DFT results

GaTe in R3m by HSE06+D3 → calculated least direct gap 1.33 eV, calculated band gap with spin-orbit coupling 0.54 eV, density 5.72 g/cm³, energy above competing phases 6 meV/atom [measured: GaTe (P63/mmc): smallest direct gap 1.45 eV (film, optical transmission); GaTe (monoclinic layered, C2/m): band gap 1.66 eV (photoluminescence); GaTe (monoclinic, C2/m): density 5.44 g/cm³]
Bi4CsSe7 in #12 by HSE → calculated least direct gap 1.50 eV, calculated band gap with spin-orbit coupling 0.96 eV
Sr2(O2)F2 in C2/m by HSE → calculated least direct gap 5.84 eV, calculated band gap with spin-orbit coupling 5.47 eV
Gd3B2O6F3 in #15 by HSE → calculated least direct gap 7.42 eV, calculated band gap with spin-orbit coupling 7.20 eV
AgLaBaTe3 in #62 by HSE → calculated least direct gap 1.57 eV
HfSe3 in P21/m by HSE06+D3 → calculated least direct gap 1.04 eV, calculated band gap with spin-orbit coupling 0.54 eV, density 7.75 g/cm³, energy above competing phases -58 meV/atom [measured: optical gap 1.02 eV (ZrSe3 type, diffuse reflectance spectroscopy)]
AgAsS in #62 by r²SCAN → calculated least direct gap 0.21 eV, calculated band gap with spin-orbit coupling 0.11 eV
monoclinic Cu2GeS3 in Cc by HSE → calculated least direct gap 1.18 eV, calculated band gap with spin-orbit coupling 1.18 eV [measured: band gap 1.59 eV (exciton photoluminescence)]